compound & symmetry & system & method & GGA-PBEsol atomic volume [Å^3/atom] & PBEsol formation enthalpy ΔHf at 0 K [eV/atom] & experiment \\
\hline
PdAu3 & I4/mmm & compare: elements & PBEsol & 16.32 & -0.083 & PdAu3 (alloy, Fm-3m): formation enthalpy -32 kJ/mol (298 K, direct reaction calorimetry) \\